Q: What does DFT (PBEsol) give for α-gallium oxide (under biaxial strain of -1.2% in the (0001) plane)?
A: The lowest optical phonon at the zone centre (negative if imaginary) is 155.3 cm⁻¹, the mean electronic relative permittivity is 4.368, the long-wavelength refractive index (mean over directions) is 2.090 and the birefringence (extraordinary less ordinary index) is -0.015.
In the lab, Ga2O3 (R-3c) shows a refractive index of 2.01 (film, 269 nm, at 633 nm, spectroscopic ellipsometry). In the lab, unstrained Ga2O3 (α, corundum, R-3c) shows an electronic permittivity of 3.69.

Task: estimate the rVV10 result for AlB₂N₃ (space group Fmm2).
Answer: hole mass (harmonic mean over directions) 1.149 m_e

Task: estimate the GW (G0W0 from PBE) result for CaMg₂PBi (space group P3m1).
Answer: calculated band gap 1.18 eV

Q: What does DFT (PBEsol) give for Pb₂GeSe₃ (space group P3̄m1)?
A: The volume is 25.9 Å³/atom.

Q: What does vdW-DF-C09 give for WPtSe₄ (space group P3m1)?
A: The volume is 20.9 Å³/atom.

Task: estimate the DFT (PBE) result for cubic strontium titanate (+3% axial strain along [001] at fixed cross-section).
Answer: mean distance to the nearest neighbour 2.146 Å, shortest distance from Ti to its first shell of neighbours 1.971 Å and longest distance from Ti to its first shell of neighbours 2.030 Å

Q: What does DFT-LDA give for GaAlN₂ (space group P3m1)?
A: The calculated smallest direct gap is 2.670 eV.

Q: What does DFT (PBE) give for Mg₃ZnO₄ (space group P6̄m2)?
A: The calculated band gap is 2.33 eV.

Q: What does DFT-LDA give for indium arsenate (InAsO₄) (space group P3₁21) (biaxially strained by +2.4% in the (0001) plane, cell otherwise fixed)?
A: The mean electron mass is 0.40 m_e.

Q: What does PET-OMat-S (machine-learned potential) give for MgNiO₂ (space group R3̄m)?
A: The lowest optical phonon at the zone centre (negative if imaginary) is 225.8 cm⁻¹.

Task: estimate the DFT (PBE) result for KSrCO3F (space group P-6m2) (+2% biaxial strain in the (0001) plane).
Answer: volume 17.3 Å³/atom
Measurements on unstrained KSrCO3F (P-6m2) find a volume of 16.07 Å³/atom (293 K, diffraction).

Task: estimate the PET-OMAD-S (machine-learned potential) result for Ti₂SiGe (space group P2/m) (under biaxial strain of -1.5% in the (001) plane).
Answer: volume 14.5 Å³/atom

Task: estimate the r2SCAN meta-GGA result for lanthanum yttrium oxide (LaYO₃) (space group P3̄m1) (under biaxial strain of +0.5% in the (101̄0) plane) (remark: without LO-TO splitting).
Answer: top optical phonon 548 cm-1

Task: estimate the non-SCC DFTB (tight binding) result for α-cristobalite silica (space group P4₁2₁2) (shear strain of +0.75% between the [110] and [001] directions).
Answer: lowest optical phonon at the zone centre (negative if imaginary) 32.00 cm⁻¹

Q: What does PET-OMat-S (machine-learned potential) give for Ni₂AgSn (space group Fm3̄m)?
A: The energy of formation is -0.05 eV/atom.

Task: estimate the HSE06 hybrid DFT result for Ba₂TiVO₆ (space group P4/mmm).
Answer: largest spin moment on one atom 0.973 μB